formula; space group; functional; result; lab value
orthorhombic WFeB; Pnma; r2SCAN meta-GGA; "largest atomic moment 2.00 μB; magnetisation 0.00 T; size of the spin polarisation at Fermi level 0.0 %; lead of parallel spins over the best other order -65 meV per magnetic atom"; ordered moment = 0.8 μB (for Fe, 8 K, neutron powder diffraction)
orthorhombic Gd2NiCuGe2; Pmc2_1; r2SCAN meta-GGA; "largest atomic moment 7.07 μB; magnetisation 0.00 T; size of the spin polarisation at Fermi level 0.0 %; lead of parallel spins over the best other order -9 meV per magnetic atom"; -
hexagonal rhodium silicide (RhSi); P6_3/mmc; r2SCAN meta-GGA; calculated band gap 0.00 eV; -
trigonal EuMg2Bi2; P-3m1; r2SCAN meta-GGA; formation energy -0.73 eV/atom; -
monoclinic Mg2VO3; C2/m; r2SCAN+U; volume 9.6 Å³/atom; -
tetragonal CsLiHg2Br6; I4/mcm; r2SCAN+rVV10; bulk modulus 9 GPa; -
monoclinic V6C5; C2/m; r2SCAN meta-GGA; net magnetic moment 0.00 μB/atom; -
AgYSe2; R-3m; r2SCAN meta-GGA; volume 24.2 Å³/atom; -